Computed values

β-mercury sulfide; r²SCAN+rVV10; E_form -0.20 eV/atom; vs experiment: formation enthalpy = -54 kJ/mol (β, cubic)
TlSbSe2 [Cm]; r²SCAN+rVV10; E_form -0.36 eV/atom
K2SiH6 (potassium hexahydridosilicate) [P6_3mc]; r2SCAN; E_form -0.24 eV/atom
Ba2SrWO6 [R-3]; r²SCAN+rVV10; E_form -3.06 eV/atom
LaRu3Si2 [P6/mmm]; r2SCAN; E_form -0.69 eV/atom
Hg16Pb7Se5 [P4/mmm]; r2SCAN; E_form -0.21 eV/atom
SrMg5SbAs3 [P3m1]; r²SCAN+rVV10; E_form -0.88 eV/atom
Li2C2O4 (lithium oxalate) [P2_1/c]; HSE06+D3; E_form -1.69 eV/atom; vs experiment: formation enthalpy = -1375 kJ/mol, or -1.782 eV/atom (powder, 298.15 K, solution calorimetry)